Simulation summary

compound; space group; experimental value; theory; calculated E_g [eV]
lutetium scandium oxide LuScO3; P-1; -; HSE; 6.16
Sc-Mg-Cu compound Sc4MgCu3; Im-3m; -; r²SCAN; 0.00
potassium titanium chloride K4Ti3Cl10; P2_1/c; -; r²SCAN+U; 1.93
Sb2S3; P-3m1; Sb2S3 (orthorhombic stibnite, Pnma): band gap 1.7 eV (single crystal, optical absorption); HSE06+D3; 0.72